Calculated properties

We ran PET-OMat-S (machine-learned potential) on monoclinic In5Al3AsPSb6 (space group No. 6) and found that its bulk elastic modulus is 44 GPa. When rhombohedral BeTiCTe (space group No. 160) is calculated with PET-MAD-S 1.6 (machine-learned potential), the volume per atom is 16.2 A^3/atom. We ran PBE on Ta substituting for Hf in HfZr (space group P-6m2) (12.5% Ta) and found that its density of electronic states g(E) within roughly 0.4 eV on either side of the Fermi level is 1.082 states/eV per atom. When rock-salt scandium nitride (space group No. 225) is calculated with PBEsol, the volume per atom is 11.2 A^3/atom. When it is measured, the volume is 11.39 Å³/atom (diffraction).